Ir2Cu3Al5 (C2/m, No. 12), substitutional Pd impurity at the Cu site (10-fold site), on 1 of 12 sublattice sites / PET-OMAD-S (machine-learned potential) / substitution energy -0.86 eV
Cs2PtP2 (C2/c), C substituting for P, 1 in 12 / AM05 / net spin moment of the cell 0.999 μB / largest spin moment on one atom 0.138 μB
La8PtGe5 (I-4, No. 82), substitutional Sb impurity at the Ge site (site 2 of 2), on 1 of 10 sublattice sites / DFT-r2SCAN / calculated gap between filled and empty levels 0.000 eV
K2PtIBr3 (Amm2, No. 38) / DFT (LDA) (remark: doubtful: it includes the strain energy of another functional's geometry) / formation energy -1.31 eV/atom
Nb2Ru, film with its surfaces parallel to the (001) planes, ca. 10 Å thick, outermost niobium exchanged for aluminum / HISS / calculated band gap 0.00 eV
CsNaMg2Sb2 (P4mm, No. 99), substitutional Bi impurity at the Sb site (site 2 of 2), on 1 of 8 sublattice sites / DFT-HSE06 (remark: doubtful: it includes the strain energy of another functional's geometry) / substitution energy 0.36 eV
Cd4HgTe5 (I-4m2), (100) surface, 9.2 Å film / DFT-HSE06 / mean distance to the nearest neighbour 2.786 Å / distance between the film's outermost nuclei 7.450 Å / shortest distance between two atoms 2.775 Å
ordered PbS0.75Te0.25 (Cm, No. 8), neutral S vacancy (4-fold site), 32-atom cell, chemical potentials of the pure elements / BEEF-vdW (remark: doubtful: it includes the strain energy of another functional's geometry) / formation energy 2.08 eV
In5NP3As (R3m, No. 160), (11-20) face, 8.1 Å thick / DFT-r2SCAN / ionization energy 5.42 eV
MoCuAl2 (Cmmm), neutral Al-on-Mo antisite, 32-atom cell, from the pure elements / PET-MAD-S 1.6 (machine-learned potential) / formation energy 0.46 eV
CrRuIrGa (F-43m, No. 216) / DFT-HSE06 (remark: not the ground state) / calculated band gap 0.00 eV
Ti13Ni2 (P-1, No. 2), (010) face, 12.8 Å thick / DFT (LDA) / work function 3.34 eV
TiNiCu2, film with its surfaces parallel to the (001) planes, thickness ≈ 10 Å, indexed as {001} in the underlying tetragonal cell, Ag substituted for the outermost Cu / DFT-r2SCAN / work function 4.14 eV
La4AsTe7 (P-4m2, No. 115), neutral interstitial H, 24-atom cell, chemical potentials of the pure elements / DFT-HSE06 (remark: doubtful: it includes the strain energy of another functional's geometry) / formation energy 1.46 eV
Ba2VN3 (Cmcm, No. 63), substitutional C impurity at the N site (6-fold site), on 1 of 18 sublattice sites / DFT-r2SCAN / lattice constant a 12.02 Å / lattice constant b 6.523 Å / lattice constant c 5.884 Å / mean distance from the doped site to its 2 nearest neighbours 1.922 Å / change in volume per atom 0.802 %
AgCu2BiSe4 (Fmm2, No. 42) / DFT-HSE06 / volume 25.2 Å³/atom
Zr3Ti2NbN6 (P3m1, No. 156), substitutional Sb impurity at the Nb site, on 1 of 4 sublattice sites / DFT-HSE06 / substitution energy 6.40 eV
Ir7SbSi10 (Pm), middle pair / DFT-r2SCAN (remark: doubtful) / interaction energy of the pair (negative for attraction) -0.931 eV
CsPbI3 (Cmcm), (100) surface, 9.4 Å film / DFT-r2SCAN / ionization energy 5.72 eV; vs measured: CsPbI3 (orthorhombic perovskite, Pnma): ionisation energy 6.25 eV (film, UPS with fitted band onset)
Zr2Pt3NiSi4 (P-4m2) / DFT-PBEsol / density of states within about 0.4 eV of the Fermi level 0.400 states/eV per atom
Y6C2N (C2/m, No. 12), (010) face, 7.1 Å thick / DFT-HSE06 (remark: doubtful: it includes the strain energy of another functional's geometry) / surface energy 1.36 J/m2
LiAlSnSe4 (Imma, No. 74) / SevenNet-0 (machine-learned potential) / shear modulus (Hill average) 15.80 GPa / Young's modulus (Hill average) 42.48 GPa / highest zone-centre vibration of the computed cell 361.7 cm⁻¹ / Poisson's ratio (Hill average) 0.344 / longitudinal speed of sound in a polycrystal 3.769 km/s / transverse speed of sound in a polycrystal 1.836 km/s
CsNaPH (P3m1) / DFT-HSE06 / calculated smallest direct gap 2.009 eV
Sc4GeCBi (P2_1/m, No. 11), substitutional Au impurity at the Bi site, on 1 of 4 sublattice sites / DFT-r2SCAN / substitution energy -0.09 eV